Simulation summary

| crystal | symmetry | system | method | average volume per atom [Å³/atom] | lab value |
|---|---|---|---|---|---|
| Ag5SnPbO6 | P312 | -2.25% uniaxial strain along [11-20] | MACE-MPA-0 (machine-learned potential) | 15.1 | - |
| wurtzite indium nitride | P6₃mc, hexagonal | - | SCAN | 15.6 | volume 15.39 Å³/atom (diffraction) |
| Se | P3121 | -2.25% biaxial strain in the (0001) plane | PET-OMAD-S+D3(BJ) (machine-learned potential) | 21.7 | unstrained Se (P3221): volume 27.10 Å³/atom (diffraction) |
| NbWSi₂ | Pmmm, orthorhombic | at p = 3 GPa | r2SCAN | 14.7 | - |
| HfZrN₂ | P3̄m1, trigonal | - | PBEsol | 11.6 | - |
| Ga₂AlAsSb₂ | P3m1, trigonal | (0001)-plane biaxial strain: +1% | LDA | 26.5 | - |
| CaPd₂Ge₂ | I4/mmm, tetragonal | at p = 8 GPa | SevenNet-0 (machine-learned potential) | 17.8 | - |
| CdZn₂Te₃ | Cm, monoclinic | Cm atomic arrangement with 44% mixed pairs | PET-OMat-S (machine-learned potential) | 31.7 | - |